| compound | symmetry | case | experimental value | functional | calculated band gap [eV] |
|---|---|---|---|---|---|
| Al5As4Sb | R3m | - | - | r2SCAN | 0.88 |
| triclinic Na$_8$TeSeO$_{10}$ | P1, no. 1 | - | - | PBE | 1.47 |
| zinc-blende ZnO | - | - | band gap = 3.27 eV (zinc blende) | r2SCAN | 1.12 |
| NaCl-type cesium iodide | - | - | CsI (Pm-3m): band gap = 6.2 eV | HSE06@PBE | 4.93 |
| monoclinic HfSSe | C2/m, no. 12 | two-dimensional (2D) nanosheet, number of layers: 1 | - | HSE06@PBE | 1.52 |
| PbSn3O8 | Cmmm | - | - | PBE0 | 2.46 |
| rhombohedral Ga$_2$AlInO$_6$ | R3, no. 146 | - | - | r2SCAN | 3.02 |
| stishovite (SiO2) | P42/mnm | (001) surface, 4.0 Å film | bulk SiO2 (P42/mnm): optical gap = 8.75 eV (single crystal, 290 K, optical absorption threshold) | PBE | 1.98 |